Task: estimate the PBE result for Mg$_{3}$In$_{3}$Si$_{2}$ in Pm ((001) in-plane biaxial strain of -1.2%).
Answer: DOS near E$_{F}$ (about ±0.2 eV) 0.360 states/eV per atom, strain energy E$_{s}$ 1.573 meV per atom and average of the two in-plane principal stresses (tension taken as positive) -0.964 GPa

Q: What does PBEsol give for PtNiCu$_{2}$Al$_{4}$ in Pmmm?
A: The DOS near E$_{F}$ (about ±0.2 eV) is 0.240 states/eV per atom.

Task: estimate the PBEsol result for CuAu-I-type MnPt (remark: not the ground state).
Answer: DOS near E$_{F}$ (about ±0.2 eV) 0.577 states/eV per atom, ⟨v$_{F}$⟩ 4.972 10⁵ m/s, spin polarization near the Fermi level -11.43 %, G$_{Hill}$ 75.50 GPa, Young's modulus (Voigt–Reuss–Hill average) 198.2 GPa and elastic tensor component C$_{11}$ 266.5 GPa

Q: What does PBE give for TiNbCN in R3m (+2.25% shear strain between [1-100] and [0001])?
A: The DOS near E$_{F}$ (about ±0.2 eV) is 0.355 states/eV per atom, the strain energy E$_{s}$ is 3.232 meV per atom and the shear stress is 4.362 GPa.

Task: estimate the PBEsol result for Co$_{2}$ZnGe in Fm$\bar{3}$m.
Answer: DOS near E$_{F}$ (about ±0.2 eV) 0.660 states/eV per atom and ⟨v$_{F}$⟩ 2.606 10⁵ m/s

Task: estimate the PBE result for Nb$_{2}$Se$_{3}$ in P2$_{1}$/m (-1.2% axial strain in the [100] direction).
Answer: DOS near E$_{F}$ (about ±0.2 eV) 0.503 states/eV per atom, strain energy E$_{s}$ 0.820 meV per atom and longitudinal stress in uniaxial tension (+) or compression (−) -1.071 GPa

Q: What does TPSS give for MoReTe$_{4}$ in P$\bar{6}$m2?
A: The DOS near E$_{F}$ (about ±0.2 eV) is 0.500 states/eV per atom, the spin polarization near the Fermi level is 38.77 % and the maximum spin magnetic moment on a single atom is 0.671 μB.

Q: What does PBE give for LaYTe6 in Amm2 (+2.4% biaxial strain in the (001) plane) (remark: doubtful)?
A: The DOS near E$_{F}$ (about ±0.2 eV) is 0.324 states/eV per atom.

Q: What does PW91 give for In$_{2}$PSb in R3m?
A: The DOS near E$_{F}$ (about ±0.2 eV) is 0.061 states/eV per atom.

Task: estimate the AM05 result for MoTi3CN in Imm2, no. 44 (+3% uniaxial strain parallel to [010]).
Answer: DOS near E$_{F}$ (about ±0.2 eV) 0.461 states/eV per atom

Q: What does PBEsol give for C54 TiSi$_{2}$ (under 3 GPa)?
A: The DOS near E$_{F}$ (about ±0.2 eV) is 0.358 states/eV per atom, the polarization-averaged intraband plasma energy is 5.194 eV and the product of resistivity and electron mean free path, averaged over directions is 12.10 10⁻¹⁶ Ω m².
As measured, TiSi2 (Fddd) at ambient pressure has a plasma energy of 4.2 eV (Drude fit to optical constants).

Task: estimate the PW91 result for Mg$_{2}$Ni$_{3}$P in R$\bar{3}$m (+0.5% axial strain in the [0001] direction).
Answer: DOS near E$_{F}$ (about ±0.2 eV) 0.520 states/eV per atom

Task: estimate the r2SCAN result for CsCl-type FeAl ((001) in-plane biaxial strain of +0.8%).
Answer: DOS near E$_{F}$ (about ±0.2 eV) 1.200 states/eV per atom, ⟨v$_{F}$⟩ 3.141 10⁵ m/s, spin polarization near the Fermi level -68.75 % and maximum spin magnetic moment on a single atom 2.100 μB
As measured, unstrained FeAl (Pm-3m) has an ordered moment of 0 μB (for Fe).

Task: estimate the PBE result for ZrTi3Si4 in Pm (+1.2% biaxial strain in the (100) plane).
Answer: DOS near E$_{F}$ (about ±0.2 eV) 0.315 states/eV per atom, strain energy E$_{s}$ 4.131 meV per atom and average of the two in-plane principal stresses (tension taken as positive) 3.464 GPa

Task: estimate the PW91 result for Mo$_{4}$IrPt$_{3}$ in Pmm2 ((001) plane strained biaxially by -2.25%, remaining dimensions unchanged).
Answer: DOS near E$_{F}$ (about ±0.2 eV) 0.534 states/eV per atom

Q: What does PBEsol give for W$_{4}$Mo in R$\bar{3}$m?
A: The DOS near E$_{F}$ (about ±0.2 eV) is 0.494 states/eV per atom.

Q: What does PBE give for Mn in Fm-3m (remark: doubtful)?
A: The DOS near E$_{F}$ (about ±0.2 eV) is 1.485 states/eV per atom and the ⟨v$_{F}$⟩ is 3.980 10⁵ m/s.

Q: What does PW91 give for Hf$_{2}$TiNbN$_{4}$ in Pmmm ((100) in-plane biaxial strain of +2%)?
A: The DOS near E$_{F}$ (about ±0.2 eV) is 0.407 states/eV per atom.

Q: What does PBEsol give for NbMoN$_{2}$ in P$\bar{6}$m2 (under 2.5 GPa)?
A: The DOS near E$_{F}$ (about ±0.2 eV) is 0.433 states/eV per atom and the ⟨v$_{F}$⟩ is 5.028 10⁵ m/s.

Task: estimate the PBEsol result for CdSnP$_{2}$ in R3m.
Answer: DOS near E$_{F}$ (about ±0.2 eV) 0.138 states/eV per atom

Task: estimate the PBEsol result for CsAsTe$_{2}$ in P4/mbm.
Answer: DOS near E$_{F}$ (about ±0.2 eV) 0.703 states/eV per atom

Task: estimate the r2SCAN result for Pd in Fm$\bar{3}$m.
Answer: DOS near E$_{F}$ (about ±0.2 eV) 2.060 states/eV per atom, ⟨v$_{F}$⟩ 2.914 10⁵ m/s, G$_{Hill}$ 40.88 GPa, Young's modulus (Voigt–Reuss–Hill average) 114.2 GPa, elastic tensor component C$_{11}$ 214.0 GPa and elastic tensor component C$_{12}$ 171.5 GPa
Measurements on it find a shear modulus of 44.1 GPa (polycrystal, 293 K), a Young's modulus of 123 GPa (polycrystal, conventional grain size), a C11 of 227.1 GPa (single crystal, 300 K) and a C12 of 176 GPa (fcc, 298 K).

Q: What does PBEsol give for Pb2FeNbO6 in P4/mmm?
A: The DOS near E$_{F}$ (about ±0.2 eV) is 0.320 states/eV per atom, the spin polarization near the Fermi level is -48.92 % and the maximum spin magnetic moment on a single atom is 2.932 μB.
As measured, PbFe0.5Nb0.5O3 (alloy, rhombohedral perovskite, R3) has an ordered moment of 0.8 μB (polycrystal, for Fe, 77 K, neutron diffraction).

Task: estimate the r2SCAN result for NbVC in P3m1 ((11$\bar{2}$0) in-plane biaxial strain of +1.5%).
Answer: DOS near E$_{F}$ (about ±0.2 eV) 0.402 states/eV per atom